Simulation summary

According to HSE06, cubic Sr₃AsCl₃ (Pm3̄m, no. 221) has a calculated smallest direct gap of 2.48 eV, a density of 3.25 g/cm^3 and an energy relative to the most stable decomposition products of -8 meV/atom.

According to r2SCAN+rVV10, tetragonal ZnSr₂O₂Br₂ (I4/mmm, no. 139) has a calculated smallest direct gap of 3.84 eV.

According to HSE06, trigonal Pb₂CaF₆ (P3̄m1, no. 164) has a calculated smallest direct gap of 6.15 eV.

At the HSE06 level, Rb2Li2ZrTe4 (C2/m) shows a calculated smallest direct gap of 0.96 eV.

According to HSE06, monoclinic Y₄N₂S₃ (C2/m, no. 12) has a calculated smallest direct gap of 2.34 eV.

At the HSE06 level, KTlSb2Te4 (R-3m) shows a calculated smallest direct gap of 0.79 eV.

At the HSE06 level, rhombohedral GaMg₂CaN₃ (R3m, no. 160) shows a calculated smallest direct gap of 2.19 eV.

At the HSE06 level, orthorhombic ZnCdSb₄ (F222, no. 22) shows a calculated smallest direct gap of 0.60 eV.

According to HSE06, tetragonal cesium azide (I4/mcm, no. 140) has a calculated smallest direct gap of 5.49 eV.

At the HSE06 level, tetragonal TlCsI₂ (P4/mmm, no. 123) shows a calculated smallest direct gap of 3.83 eV.

According to HSE06, orthorhombic TlF (Pbcm) has a calculated smallest direct gap of 3.87 eV.

According to HSE06, trigonal LiGeS (P3̄m1, no. 164) has a calculated smallest direct gap of 0.45 eV, a density of 3.06 g/cm^3 and an energy relative to the most stable decomposition products of 58 meV/atom.

According to HSE06, K2MoO3S (C2/m) has a calculated smallest direct gap of 3.99 eV.

According to HSE06, monoclinic LiPSe₂ (Cc, no. 9) has a calculated smallest direct gap of 1.67 eV.

According to HSE06, monoclinic ScGe₂F₇ (C2, no. 5) has a calculated smallest direct gap of 6.12 eV.

Measurements on BaS3 (P-421m) find an optical gap of 2.6 eV (give or take 0.1, at room temperature, from a Tauc plot of transmittance, on a polycrystalline film). According to HSE06, tetragonal BaS₃ (barium trisulfide) (P4̄2₁m, no. 113) has a calculated smallest direct gap of 2.47 eV.